DFT results

* demicheleite-(Cl) (BiSCl), biaxially strained by +1.5% in the (001) plane: PBE0@PBE computed energy gap 3.1 eV [measured: unstrained BiSCl (Pnma): band gap 1.9 eV (powder)]